{"formula": "HgGe2Br6", "sg": "P-3m1, No. 164", "xc": "rSCAN", "electron band mass [m0]": 0.63}
{"formula": "ordered In0.5Ga0.5P", "sg": "Pmn2_1, No. 31", "case": "ε_[100] = +2%, uniaxial", "xc": "DFT-LDA", "electron band mass [m0]": 0.07, "expt.": "In0.5Ga0.5P (alloy, F-43m): electron mass 0.092 m_e (film, optically detected cyclotron resonance)"}